Calculated properties

HfNiSi in F-43m, at 2 GPa by PBEsol (remark: without LO-TO splitting) => highest zone-center phonon frequency 317 cm-1
CrB-type CaSi in Cmcm, +0.8% biaxial strain in the (001) plane by PET-OMAD-S (machine-learned potential) (remark: without LO-TO splitting) => highest zone-center phonon frequency 382 cm-1; vs experiment: CaSi (Cmcm): highest zone-centre phonon 355.9 cm⁻¹ (film, micro-Raman at room temperature)
HfMoWC₂ in R3m by MACE-MPA-0 (machine-learned potential) (remark: without LO-TO splitting) => highest zone-center phonon frequency 593 cm-1
AlBNAs in R3m by PET-OMat-S (machine-learned potential) (remark: without LO-TO splitting) => highest zone-center phonon frequency 834 cm-1
ZrTaB₂ in P4/mmm by PBEsol (remark: without LO-TO splitting) => highest zone-center phonon frequency 639 cm-1
vacancy-ordered double perovskite Cs₂TeBr₆ by PBEsol (remark: without LO-TO splitting) => highest zone-center phonon frequency 193 cm-1
B2 ScRu in Pm-3m, +1% biaxial strain in the (001) plane by PET-MAD-S 1.6 (machine-learned potential) (remark: without LO-TO splitting) => highest zone-center phonon frequency 201 cm-1
antifluorite K2O in Fm-3m by PBEsol (remark: without LO-TO splitting) => highest zone-center phonon frequency 206 cm-1